Calculated properties

Q: What does HSEsol give for Rb2ZnSb2Te5 (Pnnm)?
A: The calculated Eg^dir is 1.14 eV, the density ρ is 5.17 g/cm³ and the formation energy with respect to competing phases is 13 meV atom⁻¹.

Task: estimate the hybrid DFT (HSE06) result for MgC2 (P42/mnm).
Answer: calculated band gap 3.73 eV

Task: estimate the r²SCAN+rVV10 result for In2RuMoSe6 (P-1).
Answer: ΔEf -0.53 eV atom⁻¹

Task: estimate the r²SCAN+U result for LuMnO3 (P63cm) (remark: the magnetic order is undecided).
Answer: max. atomic moment 3.27 Bohr magnetons, μ_0M_s 0.26 T and magnetic energy difference ΔE = E_other − EFM (lowest-energy other order) -29 meV per magnetic atom
In experiments on it, the ordered moment is 3.3 μB (for Mn, 10 K, neutron powder diffraction).

Task: estimate the r²SCAN+rVV10 result for YRu3P4 (P21/c) (no spin).
Answer: calculated band gap 0.00 eV

Task: estimate the DFT (r2SCAN) result for Y2Cr3S12 (P-1).
Answer: ΔEf -1.03 eV atom⁻¹

Q: What does DFT (r2SCAN) give for the (100) surface of R-Nb2O5 (C2/m)?
A: The surface energy per unit area is 0.82 J/m².

Task: estimate the DFT (r2SCAN) result for Mn2Al3Si2 (I4/mmm).
Answer: density ρ 4.71 g/cm³, formation energy with respect to competing phases 103 meV atom⁻¹, atomization energy per atom 3.97 eV atom⁻¹ and density of states at the Fermi level 0.32 per eV per atom

Task: estimate the r²SCAN+rVV10 result for Sn3SbAs (R3m).
Answer: ΔEf -0.01 eV atom⁻¹

Q: What does DFT (r2SCAN) give for Ca2TiReO6 (P21/c)?
A: The V/N is 11.4 A^3/atom.

Q: What does DFT (r2SCAN) give for α-MnO2?
A: The modulus of rigidity is 53 GPa and the elastic modulus (E) is 141 GPa.

Q: What does r²SCAN+rVV10 give for K2Si2O5·10H2O (C2)?
A: The modulus of rigidity is 20 GPa and the elastic modulus (E) is 50 GPa.

Task: estimate the DFT (r2SCAN) result for CsLiMgH4 (P63mc).
Answer: net spin moment 0.00 Bohr magnetons per atom

Q: What does DFT (r2SCAN) give for Ti2Mn3Sb (P-3m1)?
A: The ΔEf is -0.21 eV atom⁻¹.

Q: What does r²SCAN+rVV10 give for Li11MgFe12Se12S12 (C2)?
A: The V/N is 21.1 A^3/atom.

Q: What does DFT (r2SCAN) give for MgHf3Mo (P3)?
A: The max. atomic moment is 0.19 Bohr magnetons, the μ_0M_s is 0.01 T, the absolute value of the spin polarization at EF is 2 % and the magnetic energy difference ΔE = E_other − EFM (lowest-energy other order) is 13 meV per magnetic atom.

Q: What does r²SCAN+U give for Fe2GaCrO6 (R3)?
A: The density ρ is 5.51 g/cm³ and the formation energy with respect to competing phases is 19 meV atom⁻¹.

Task: estimate the r²SCAN+rVV10 result for Y2ZnSe4 (Pnma).
Answer: ΔEf -1.78 eV atom⁻¹

Task: estimate the r²SCAN+rVV10 result for the (110) surface of FrMoO3F (P4bm).
Answer: surface energy per unit area 0.51 J/m²

Task: estimate the DFT (r2SCAN) result for the (110) surface of antiperovskite Mn3PtN (Pm-3m).
Answer: E_vac − EF 3.62 eV

Task: estimate the DFT (r2SCAN) result for Ti5O7 (C2/m).
Answer: V/N 10.1 A^3/atom

Task: estimate the DFT (r2SCAN) result for a Ba2NiIrO6(10-11) slab (R-3m).
Answer: surface energy per unit area 0.81 J/m²

Q: What does r²SCAN+rVV10 give for RuVO5 (P4/n)?
A: The net spin moment is 0.00 Bohr magnetons per atom.

Task: estimate the DFT (r2SCAN) result for CuTiSe2 (R3m) (nonmagnetic calculation).
Answer: V/N 19.1 A^3/atom